Compound & Space group & System & Theory & Result & observed \\
\hline
C40 NbSi2 & P6222 & - & r²SCAN+rVV10 & calculated band gap 0.0 eV & band gap 0 eV (a metal, no gap) \\
NaInTe2 & R-3m & - & r²SCAN with spin-orbit coupling & spin splitting at the valence edge in r2SCAN 0.000 meV; Rashba coefficient of the valence edge in r2SCAN 0.00 eV Å; spin splitting at the conduction edge in r2SCAN 0.000 meV; Rashba coefficient of the conduction edge in r2SCAN 0.00 eV Å; valley splitting of the valence edge in r2SCAN 0.000 meV & - \\
caesium iodate & I$\bar{4}$3m, #217 & - & r²SCAN+rVV10 & density 5.18 g/cm³; energy above competing phases -85 meV/atom; cohesive energy 3.24 eV/atom & CsIO3 (phase not stated): density 4.85 g/cm³ (298 K) \\
Sb$_2$TeSe$_2$ & R$\bar{3}$m, #166 & - & r²SCAN+D4 & density 6.02 g/cm³; energy above competing phases 50 meV/atom & - \\
γ-magnesium orthogermanate & - & temperature: 300, bands: hse06, carriers: electrons, doping: 19 & derived from HSE06 and from r²SCAN's bands fitted to HSE06's (with spin-orbit coupling) & calculated band gap with spin-orbit coupling 5.24 eV & Mg2GeO4 (spinel, Fd-3m): optical gap 5.1 eV (film, spectroscopic ellipsometry) \\
SmDyCuCoO$_6$ & R3, #146 & - & a learned potential, at 300 K with vibrations, on a structure that the potential relaxed and DFT didn't & volume at 300 K with vibrations by a learned potential 10.75 Å³ per atom & - \\
YCo$_2$B$_2$C & I4/mmm, #139 & - & isotropic Eliashberg theory in PBEsol & superconducting temperature by isotropic Eliashberg theory 0.0 K & - \\
BiPoI & P-3m1 & - & DFT-HSE06 & calculated least direct gap 1.00 eV & - \\
BaPd$_2$P$_4$ & I4/mmm, #139 & - & r²SCAN+rVV10 & share of sunlight that a flat surface absorbs 57 %; plasmonic quality −ε1/ε2 at 633 nm 0.00; reflectance at 633 nm 40 % & - \\
LaNi$_2$Sb$_2$ & P4/nmm, #129 & element: Ni & r²SCAN, with a core hole & mean Ni 2p3/2 binding energy with a core hole 852.33 eV; range of the Ni 2p3/2 binding energies over the sites 0.46 eV & - \\
Ba$_3$HfS$_5$ & I4/mcm, #140 & - & r²SCAN+rVV10 & magnetic moment 0.0 μB per atom & - \\
MgPd4In3 & Im-3m & - & r²SCAN, from the optical spectrum & plasma energy of the free electrons 7.68 eV & - \\
CuInSi$_2$P$_4$ & I$\bar{4}$, #82 & temperature: 300 & Boltzmann equation in PET-MAD, on a structure that the potential relaxed and DFT didn't & share of the lattice thermal conductivity that is tunnelling between modes at 300 K by the Boltzmann equation in a learned potential 0.0 %; share of the heat-carrying phonons' scattering that is by four-phonon collisions at 300 K by the Boltzmann equation in a learned potential 9 %; free path beyond which half of the heat is carried at 300 K by the Boltzmann equation in a learned potential 291.1 nm & - \\
tellurium(IV) oxide & Pnma, #62 & - & r²SCAN+rVV10 & volume 14 Å³ per atom & TeO2 (P41212): volume 14.70 Å³/atom (diffraction) \\
Li$_7$B$_2$ & Cmmm, #65 & - & DFT-r2SCAN & density 0.80 g/cm³; energy above competing phases 33 meV/atom; cohesive energy 2.68 eV/atom; states at Fermi level 0.32 per eV per atom & - \\
T2-MgAl$_2$C$_2$ & P$\bar{3}$m1, #164 & - & QSGW with the vertex & band gap by QSGW with the vertex 2.93 eV; least direct gap by QSGW with the vertex 4.20 eV & - \\